Calculated properties

Task: estimate the r2SCAN result for YAgS₂ (space group R3m).
Answer: net magnetic moment 0.00 μB/atom

Task: estimate the r2SCAN result for Cs₄Sn₂S₅ (space group Cm).
Answer: net magnetic moment 0.00 μB/atom

Task: estimate the r2SCAN result for LiYbAs (space group P6̄2m).
Answer: net magnetic moment 0.00 μB/atom

Q: What does r2SCAN give for PrAcN₂ (space group Pna2₁) (remark: 4f moments left out)?
A: The net magnetic moment is 0.00 μB/atom.

Task: estimate the r2SCAN+rVV10 result for TlAuCl2 (space group I4/mcm).
Answer: net magnetic moment 0.00 μB/atom

Task: estimate the PBE result for Cr₂CuAu (space group P4/mmm).
Answer: net magnetic moment 0.00 μB/atom

Task: estimate the r2SCAN+D4 result for CPNBr₂ (space group Pnma).
Answer: net magnetic moment 0.00 μB/atom

Task: estimate the PBE result for U₂AsN₂ (space group P3̄m1).
Answer: net magnetic moment 0.59 μB/atom

Task: estimate the r2SCAN+rVV10 result for RbNi₃AlO₈ (space group R3̄m).
Answer: net magnetic moment 0.00 μB/atom

Q: What does r2SCAN+rVV10 give for Au₂Se (space group Pn3̄m)?
A: The net magnetic moment is 0.00 μB/atom.

Q: What does r2SCAN give for LiCr2O4 (space group Fd-3m)?
A: The net magnetic moment is 0.71 μB/atom.

Q: What does r2SCAN+rVV10 give for KTl5S3 (space group Cm)?
A: The net magnetic moment is 0.00 μB/atom.

Task: estimate the r2SCAN+rVV10 result for greigite (Fe₃S₄) (space group Fd3̄m).
Answer: net magnetic moment 0.57 μB/atom
Measurements on it find a saturation moment per atom of 0.4843 μB (powder, 10 K, magnetometry).

Q: What does r2SCAN+U give for Li₂FeSiO₄ (space group P2₁)?
A: The net magnetic moment is 0.00 μB/atom.

Q: What does PBE give for CsAu (space group Fm3̄m)?
A: The net magnetic moment is 0.00 μB/atom.

Q: What does r2SCAN give for BPO₄ (space group P2/c)?
A: The net magnetic moment is 0.00 μB/atom.

Task: estimate the r2SCAN+U result for Ca₃Mn₄Sc₂O₁₁ (space group Cm) (remark: the magnetic order is undecided).
Answer: net magnetic moment 0.10 μB/atom

Q: What does r2SCAN+rVV10 give for CaZnSn (space group P6₃mc)?
A: The net magnetic moment is 0.00 μB/atom.

Task: estimate the PBE result for CaHgSn (space group P6₃mc).
Answer: net magnetic moment 0.00 μB/atom

Task: estimate the r2SCAN+rVV10 result for RbAuTe₂ (space group P4/mbm).
Answer: net magnetic moment 0.00 μB/atom

Task: estimate the r2SCAN+rVV10 result for TlAgB₂Se₄ (space group P2/m).
Answer: net magnetic moment 0.00 μB/atom

Task: estimate the r2SCAN+D4 result for P₂OSF₄ (space group P2₁/m).
Answer: net magnetic moment 0.00 μB/atom

Q: What does r2SCAN give for NaEuOs₄P₄ (space group Cmmm)?
A: The net magnetic moment is 0.68 μB/atom.

Task: estimate the r2SCAN result for GdFeSi₂ (space group Cmcm).
Answer: net magnetic moment 0.00 μB/atom

Q: What does r2SCAN+U give for BiFeO₃ (space group I2₁3)?
A: The net magnetic moment is 0.00 μB/atom.
Measurements on BiFeO3 (perovskite) find a saturation moment per atom of 0.01 μB (in a saturating field, 5 K, weak ferromagnetism of canted antiferromagnet, epitaxial film, SQUID magnetometry).

Q: What does r2SCAN+rVV10 give for BaAu₂GeSe₄ (space group I222)?
A: The net magnetic moment is 0.00 μB/atom.

Task: estimate the PBE result for α-MoSi₂.
Answer: net magnetic moment 0.00 μB/atom

Q: What does HSE06 give for Ba4TiSi3O12 (space group P1)?
A: The net magnetic moment is 0.00 μB/atom.

Task: estimate the PBE result for AgMnF4 (space group P21/c).
Answer: net magnetic moment 0.67 μB/atom

Task: estimate the PBE result for CeZrCSe (space group P63mc).
Answer: net magnetic moment 0.00 μB/atom

Task: estimate the PBE result for Y2MgCrO6 (space group P21/c).
Answer: net magnetic moment 0.20 μB/atom

Q: What does r2SCAN+rVV10 give for NaBiTc₂O₆ (space group R3)?
A: The net magnetic moment is 0.00 μB/atom.